Calculated properties

| Compound | Symmetry | expt. | Method | Result |
|---|---|---|---|---|
| MgNi2Zn3 | P6/mmm | - | PET-OMat-S (machine-learned potential) | elastic stiffness constant C44 46.79 GPa; Poisson's ratio (Voigt–Reuss–Hill average) 0.305; longitudinal sound velocity vl (polycrystalline) 4.942 km/s; polycrystalline transverse sound velocity 2.618 km/s; elastic Debye temperature θD 355.9 K |
| Ag5Ti | P4/mmm, no. 123 | - | MACE-MPA-0 (machine-learned potential) | elastic stiffness constant C44 42.70 GPa; Poisson's ratio (Voigt–Reuss–Hill average) 0.365; longitudinal sound velocity vl (polycrystalline) 3.641 km/s; polycrystalline transverse sound velocity 1.679 km/s; elastic Debye temperature θD 215.6 K |
| In3GaAlP5 | R3m | - | PET-OMAD-S (machine-learned potential) | elastic stiffness constant C44 29.82 GPa; Poisson's ratio (Voigt–Reuss–Hill average) 0.292; empirically predicted hardness HV 5.128 GPa; longitudinal sound velocity vl (polycrystalline) 5.217 km/s; polycrystalline transverse sound velocity 2.829 km/s; elastic Debye temperature θD 328.9 K |
| Mo4Ti2Nb3 | P-3m1, no. 164 | - | DFT (PBEsol) | elastic stiffness constant C44 66.19 GPa; Poisson's ratio (Voigt–Reuss–Hill average) 0.390; longitudinal sound velocity vl (polycrystalline) 5.505 km/s; polycrystalline transverse sound velocity 2.338 km/s; elastic Debye temperature θD 312.1 K |
| NbTiCN | I-4m2, no. 119 | NbTiCN (alloy, Fm-3m): Poisson's ratio 0.22 (sound velocity) | PET-MAD-S 1.6 (machine-learned potential) | elastic stiffness constant C44 129.3 GPa; Poisson's ratio (Voigt–Reuss–Hill average) 0.247; longitudinal sound velocity vl (polycrystalline) 8.487 km/s; polycrystalline transverse sound velocity 4.919 km/s; elastic Debye temperature θD 742.9 K |
| ScZn2Ga | P4/mmm | - | PET-OMat-S (machine-learned potential) | elastic stiffness constant C44 53.30 GPa; Poisson's ratio (Voigt–Reuss–Hill average) 0.331; longitudinal sound velocity vl (polycrystalline) 4.342 km/s; polycrystalline transverse sound velocity 2.181 km/s; elastic Debye temperature θD 283.6 K |
| Ag3Te2 | P4mm, no. 99 | - | SevenNet-0 (machine-learned potential) | elastic stiffness constant C44 2.78 GPa; Poisson's ratio (Voigt–Reuss–Hill average) 0.432; longitudinal sound velocity vl (polycrystalline) 2.607 km/s; polycrystalline transverse sound velocity 0.903 km/s; elastic Debye temperature θD 103.9 K |
| ZnHgSe2 | I-42d, no. 122 | - | PET-OMAD-S (machine-learned potential) | elastic stiffness constant C44 29.35 GPa; Poisson's ratio (Voigt–Reuss–Hill average) 0.337; longitudinal sound velocity vl (polycrystalline) 3.470 km/s; polycrystalline transverse sound velocity 1.722 km/s; elastic Debye temperature θD 196.0 K |
| Cu4Cd4As3P | I4mm, no. 107 | - | PET-OMAD-S (machine-learned potential) | elastic stiffness constant C44 17.27 GPa; Poisson's ratio (Voigt–Reuss–Hill average) 0.424 |
| Ca4N2BrI | R-3m, no. 166 | - | PET-MAD-S 1.6 (machine-learned potential) | elastic stiffness constant C44 33.18 GPa; Poisson's ratio (Voigt–Reuss–Hill average) 0.214; longitudinal sound velocity vl (polycrystalline) 5.317 km/s; polycrystalline transverse sound velocity 3.207 km/s; elastic Debye temperature θD 379.2 K |
| Ga2In5P5As2 | R3m, no. 160 | - | PET-MAD-S 1.6 (machine-learned potential) | elastic stiffness constant C44 28.72 GPa; Poisson's ratio (Voigt–Reuss–Hill average) 0.284; empirically predicted hardness HV 4.896 GPa; longitudinal sound velocity vl (polycrystalline) 4.708 km/s; polycrystalline transverse sound velocity 2.585 km/s; elastic Debye temperature θD 293.8 K |
| In2GeS | I-42d | - | DFT (LDA) | elastic stiffness constant C44 30.76 GPa; largest normal-mode wavenumber at the simulation cell's Brillouin-zone center 251.9 cm-1; Poisson's ratio (Voigt–Reuss–Hill average) 0.319; longitudinal sound velocity vl (polycrystalline) 4.023 km/s; polycrystalline transverse sound velocity 2.076 km/s; elastic Debye temperature θD 231.6 K |
| Al3GaIn2P6 | P31m, no. 157 | - | SevenNet-l3i5 (machine-learned potential) | elastic stiffness constant C44 30.75 GPa; Poisson's ratio (Voigt–Reuss–Hill average) 0.272; empirically predicted hardness HV 5.607 GPa; longitudinal sound velocity vl (polycrystalline) 5.847 km/s; polycrystalline transverse sound velocity 3.271 km/s; elastic Debye temperature θD 383.6 K |
| Cd6S3SeTe2 | P3m1, no. 156 | - | PET-OMAD-S (machine-learned potential) | elastic stiffness constant C44 13.20 GPa; Poisson's ratio (Voigt–Reuss–Hill average) 0.362; longitudinal sound velocity vl (polycrystalline) 3.600 km/s; polycrystalline transverse sound velocity 1.672 km/s; elastic Debye temperature θD 184.1 K |
| Ca2InIO6 | R3 | - | SevenNet-0 (machine-learned potential) | elastic stiffness constant C44 23.54 GPa; Poisson's ratio (Voigt–Reuss–Hill average) 0.327; longitudinal sound velocity vl (polycrystalline) 4.613 km/s; polycrystalline transverse sound velocity 2.341 km/s; elastic Debye temperature θD 311.6 K |
| AlGa2P2Sb | P3m1, no. 156 | - | DFT (PBEsol) | elastic stiffness constant C44 35.05 GPa; Poisson's ratio (Voigt–Reuss–Hill average) 0.268; empirically predicted hardness HV 5.847 GPa; longitudinal sound velocity vl (polycrystalline) 5.366 km/s; polycrystalline transverse sound velocity 3.022 km/s; elastic Debye temperature θD 352.7 K |
| Mg2GaSn | I4/mmm | - | PET-MAD-S 1.6 (machine-learned potential) | elastic stiffness constant C44 9.89 GPa; Poisson's ratio (Voigt–Reuss–Hill average) 0.349; longitudinal sound velocity vl (polycrystalline) 3.820 km/s; polycrystalline transverse sound velocity 1.838 km/s; elastic Debye temperature θD 223.8 K |
| Sn2YCa | P4/mmm, no. 123 | - | MACE-MPA-0 (machine-learned potential) | elastic stiffness constant C44 17.54 GPa; Poisson's ratio (Voigt–Reuss–Hill average) 0.334; longitudinal sound velocity vl (polycrystalline) 3.533 km/s; polycrystalline transverse sound velocity 1.764 km/s; elastic Debye temperature θD 195.2 K |
| Cu2LaCaAs2 | P-3m1, no. 164 | - | SevenNet-0 (machine-learned potential) | elastic stiffness constant C44 21.27 GPa; Poisson's ratio (Voigt–Reuss–Hill average) 0.344; longitudinal sound velocity vl (polycrystalline) 4.123 km/s; polycrystalline transverse sound velocity 2.009 km/s; elastic Debye temperature θD 244.6 K |
| ZnAuTa2 | P4/mmm, no. 123 | - | PET-OMat-S (machine-learned potential) | elastic stiffness constant C44 107.4 GPa; Poisson's ratio (Voigt–Reuss–Hill average) 0.322; longitudinal sound velocity vl (polycrystalline) 4.096 km/s; polycrystalline transverse sound velocity 2.101 km/s; elastic Debye temperature θD 273.4 K |
| MgAlNS | P4/mmm | - | PET-OMat-S+D3(BJ) (machine-learned potential) | elastic stiffness constant C44 100.3 GPa; Poisson's ratio (Voigt–Reuss–Hill average) 0.189; longitudinal sound velocity vl (polycrystalline) 8.994 km/s; polycrystalline transverse sound velocity 5.572 km/s; elastic Debye temperature θD 787.0 K |
| Sn2Ir2Mg | P-3m1, no. 164 | - | PET-OMat-S (machine-learned potential) | elastic stiffness constant C44 50.44 GPa; Poisson's ratio (Voigt–Reuss–Hill average) 0.310; longitudinal sound velocity vl (polycrystalline) 4.094 km/s; polycrystalline transverse sound velocity 2.148 km/s; elastic Debye temperature θD 266.5 K |
| Pt2YMgSi2 | P-3m1, no. 164 | - | PET-OMat-S (machine-learned potential) | elastic stiffness constant C44 37.82 GPa; Poisson's ratio (Voigt–Reuss–Hill average) 0.326; longitudinal sound velocity vl (polycrystalline) 4.535 km/s; polycrystalline transverse sound velocity 2.304 km/s; elastic Debye temperature θD 295.0 K |
| BeLi2GeSe4 | I-4, no. 82 | - | PET-OMAD-S (machine-learned potential) | elastic stiffness constant C44 27.84 GPa; Poisson's ratio (Voigt–Reuss–Hill average) 0.324; longitudinal sound velocity vl (polycrystalline) 3.914 km/s; polycrystalline transverse sound velocity 1.996 km/s; elastic Debye temperature θD 240.3 K |
| LaMgNS | P4/mmm, no. 123 | - | PET-OMat-S+D3(BJ) (machine-learned potential) | elastic stiffness constant C44 41.77 GPa; Poisson's ratio (Voigt–Reuss–Hill average) 0.265; longitudinal sound velocity vl (polycrystalline) 6.032 km/s; polycrystalline transverse sound velocity 3.413 km/s; elastic Debye temperature θD 426.6 K |
| Hf4CB3 | P4/mmm, no. 123 | - | MACE-MPA-0 (machine-learned potential) | elastic stiffness constant C44 66.96 GPa; Poisson's ratio (Voigt–Reuss–Hill average) 0.278; longitudinal sound velocity vl (polycrystalline) 5.402 km/s; polycrystalline transverse sound velocity 2.995 km/s; elastic Debye temperature θD 413.1 K |
| Zn2PdRu | Fm-3m, no. 225 | - | DFT (PBEsol) | elastic stiffness constant C44 110.9 GPa; isotropically averaged Drude plasma energy 6.030 eV; direction-averaged ρλ 7.434 10⁻¹⁶ Ω m²; Poisson's ratio (Voigt–Reuss–Hill average) 0.321; longitudinal sound velocity vl (polycrystalline) 5.286 km/s; polycrystalline transverse sound velocity 2.714 km/s |
| NiMn2Cr | P4/mmm, no. 123 | - | PET-OMat-S (machine-learned potential) | elastic stiffness constant C44 81.97 GPa; Poisson's ratio (Voigt–Reuss–Hill average) 0.235; longitudinal sound velocity vl (polycrystalline) 4.198 km/s; polycrystalline transverse sound velocity 2.469 km/s; elastic Debye temperature θD 354.1 K |
| MoNbN | P4/nmm, no. 129 | - | MACE-MPA-0 (machine-learned potential) | elastic stiffness constant C44 76.86 GPa; Poisson's ratio (Voigt–Reuss–Hill average) 0.342; longitudinal sound velocity vl (polycrystalline) 6.699 km/s; polycrystalline transverse sound velocity 3.285 km/s; elastic Debye temperature θD 474.4 K |
| Ag2Nb3 | I4/mmm, no. 139 | - | MACE-MPA-0 (machine-learned potential) | elastic stiffness constant C44 59.45 GPa; Poisson's ratio (Voigt–Reuss–Hill average) 0.340; longitudinal sound velocity vl (polycrystalline) 4.554 km/s; polycrystalline transverse sound velocity 2.241 km/s; elastic Debye temperature θD 284.9 K |
| Na2CsSbSe4 | I-42m, no. 121 | - | PET-OMat-S (machine-learned potential) | elastic stiffness constant C44 4.89 GPa; Poisson's ratio (Voigt–Reuss–Hill average) 0.335; longitudinal sound velocity vl (polycrystalline) 2.551 km/s; polycrystalline transverse sound velocity 1.271 km/s; elastic Debye temperature θD 129.4 K |
| SnGaSb | P-3m1, no. 164 | - | hybrid DFT (HSE06) | elastic stiffness constant C44 27.06 GPa; Poisson's ratio (Voigt–Reuss–Hill average) 0.243; empirically predicted hardness HV 4.395 GPa; longitudinal sound velocity vl (polycrystalline) 3.957 km/s; polycrystalline transverse sound velocity 2.305 km/s; elastic Debye temperature θD 241.4 K |